GGA-PBE run on NiCl2 (space group I212121) finished: calculated direct gap E_g^dir = 0.58 eV; vs experimental value: NiCl2 (R-3m): band gap 4.7 eV (single crystal, 100 K, photoconductivity)
r²SCAN+rVV10 run on tetragonal BeTi₂ (space group P4/mmm, tetragonal) (remark: the magnetic order is undecided) finished: largest local moment = 0.62 μB, saturation magnetisation μ_0M_s = 0.00 T, absolute value of the spin polarization at E_F = 0.0 %, min(E_non-FM) − E_FM = -0.6 meV per magnetic atom
r²SCAN+rVV10 run on monoclinic HfMgK₂Se₄ (space group P2/c, monoclinic) finished: net magnetization = 0.00 Bohr magnetons per atom
HSEsol run on hexagonal HgRbSb (space group P6̄m2, hexagonal) finished: net magnetization = 0.00 Bohr magnetons per atom
r²SCAN+rVV10 run on GeI3 (space group R-3) finished: mean atomic volume = 35.4 Å³/atom
PBEsol+DMFT at 600 K with a fixed double counting, paramagnetic run on hexagonal PdMnAs (space group P6̄2m, hexagonal), double counting: fixed, kelvin: 600 finished: calculated paramagnetic-phase band gap from dynamical mean-field theory = 0.0 eV, DMFT long-time local moment along one axis in the paramagnetic state, maximum over sites = 3.7 μB, highest DMFT-calculated instantaneous local moment along the quantization axis = 3.84 μB
GGA-PBE run on K2Te (space group Fm-3m) finished: calculated direct gap E_g^dir = 2.19 eV
HSEsol run on trigonal Al₂Se₃ (space group P3₁, trigonal) finished: calculated direct gap E_g^dir = 2.85 eV, mass per unit volume = 3.97 g/cm^3; vs experimental value: Al2Se3 (defect wurtzite, P63mc): band gap 3.1 eV (300 K); Al2Se3 (α): density 3.91 g/cm³